[r2SCAN+U] VB2O4 in P21/c: average volume per atom = 8.4 Å³/atom
[r2SCAN+rVV10] barium triselenide in P-421m: average volume per atom = 28.2 Å³/atom; vs observed: volume = 28.15 Å³/atom (diffraction)
[r2SCAN] TiLaN2 in R-3m: average volume per atom = 13.0 Å³/atom
[r2SCAN] MnTc2Si in Fm-3m: average volume per atom = 12.9 Å³/atom
[r2SCAN] Zn3CoSc4 in Im-3m: average volume per atom = 17.9 Å³/atom
[r2SCAN] Cr2Pt2AlGe in P-6m2: average volume per atom = 14.9 Å³/atom
[r2SCAN] SnIn5Sb3Te in P1: average volume per atom = 35.8 Å³/atom
[r2SCAN] HgLu2O4 in C2/m: average volume per atom = 14.0 Å³/atom
[r2SCAN+rVV10] ZnCa4Se5 in R3m: average volume per atom = 32.1 Å³/atom
[r2SCAN] CaSb3O6 in R-3: average volume per atom = 15.8 Å³/atom
[PBE0] rock-salt barium monoxide in Fm-3m: average volume per atom = 21.1 Å³/atom
[r2SCAN] Ga2Pd2Mg7 in C2/m: average volume per atom = 18.3 Å³/atom
[r2SCAN+rVV10] chalcopyrite MgGeSb2: average volume per atom = 31.0 Å³/atom
[rev-vdW-DF2] YPtAs in P63/mmc: average volume per atom = 20.1 Å³/atom
[r2SCAN] Be2IrTi in Fm-3m: average volume per atom = 11.3 Å³/atom
[HSE06] Sc2Sr2O5 in Ima2: average volume per atom = 14.8 Å³/atom